Computed values

Within r²SCAN+rVV10, InNbO4 in #2 (remark: doubtful: the cell isn't fully relaxed) is found to have an average volume per atom of 11 A^3/atom. Measurements on InNbO4 (P2/c) find a volume of 11.96 Å³/atom (diffraction).
C10H4Cl2N2S in #2 was studied in HSE06+D3, where its lattice constant a equals 6.987 Å, its lattice constant b equals 8.700 Å, its c-axis lattice parameter equals 9.482 Å, its theoretical density equals 1.695 g/cm^3, its average nearest-neighbor distance equals 1.282 Å and its minimum distance from H to its nearest neighbors equals 1.082 Å. Experimentally, it has a = 6.888, b = 8.696, c = 9.612 Å (single crystal, 299 K, single-crystal diffraction, on the paper's own axes).
Within DFT-PBEsol, PbCd5S4Se2 in #156 is found to have a formation energy from the elements of -0.6 eV/atom.
Mn3Cu in #59 (uniaxially strained by -1.5% along [001]) was studied in MACE-MPA-0 (machine-learned potential), where its energy difference ΔE with respect to the unstrained lattice equals 1.398 meV atom⁻¹ and its σ_uniaxial (tensile > 0) equals -2.361 GPa.
Within LMBJ, SrTaSbO6 in P312 (remark: doubtful) is found to have a direction-averaged hole mass mh (harmonic mean) of 4.687 mₑ.
Within PET-OMat-S (machine-learned potential), Cu4GeTe5 in #166 is found to have a shear modulus (VRH average) of 23.75 GPa, a polycrystalline Young's modulus (Hill) of 63.66 GPa, a c11 of 95.62 GPa, a c12 of 49.80 GPa, a c13 of 53.40 GPa and a c33 of 93.82 GPa.
Within DFT-r2SCAN, LiNbO3-type ZnPbO3 in R3c is found to have a theoretical band gap of 0.2 eV.
FeCN2 in #63 was studied in DFT-HSE06, where its largest atomic spin magnetic moment equals 3.536 μ_B.